Computed values

hybrid DFT (HSE06) gives TiOF2 in P4/mmm (at 6 GPa) a calculated band gap E$_{g}$ of 3.89 eV. As measured, TiOF2 (cubic, Pm-3m) at ambient pressure has a band gap of 2.97 eV (powder, UV-Vis diffuse reflectance).

optB88-vdW predicts that SnTiS$_{2}$Se$_{2}$ in P3m1, trigonal has a formation energy from the elements of -0.63 eV/atom.

SevenNet-l3i5 (machine-learned potential) gives Cs$_{2}$Zn$_{3}$N$_{2}$Te in P6/mmm, hexagonal a V/N of 29.3 Å^3/atom.

DFT (PBEsol) predicts that InBPAs in Pmm2, orthorhombic has a formation energy from the elements of 0.13 eV/atom.

PBE+D3(BJ) predicts that portlandite CaH$_{2}$O$_{2}$ (biaxially strained by -0.75% in the (0001) plane) (remark: without LO-TO splitting) has a highest Γ-point phonon frequency of 3721 1/cm. When unstrained CaH2O2 (brucite type, P-3m1) is measured, the highest zone-centre phonon is 3645 cm⁻¹ (powder, infrared spectroscopy).

DFT (PBE) predicts that Al$_{6}$S$_{7}$ in P2$_{1}$/m, monoclinic has a V/N of 18.6 Å^3/atom.

DFT (r2SCAN) gives CuMnO$_{2}$ in P-1, triclinic (P = 3 GPa) a harmonic average of the effective mass of holes over crystal directions of 2.066 m_e and a largest atomic spin magnetic moment of 3.681 μB. As measured, CuMnO2 (triclinic low-temperature crednerite (C-1 setting), P-1) at ambient pressure has an ordered moment of 3.03 μB (for Mn, 4 K, neutron powder diffraction).

DFT-LDA gives aluminium tantalate (AlTaO$_{4}$) in Pc, monoclinic a calculated lowest direct bandgap of 3.255 eV.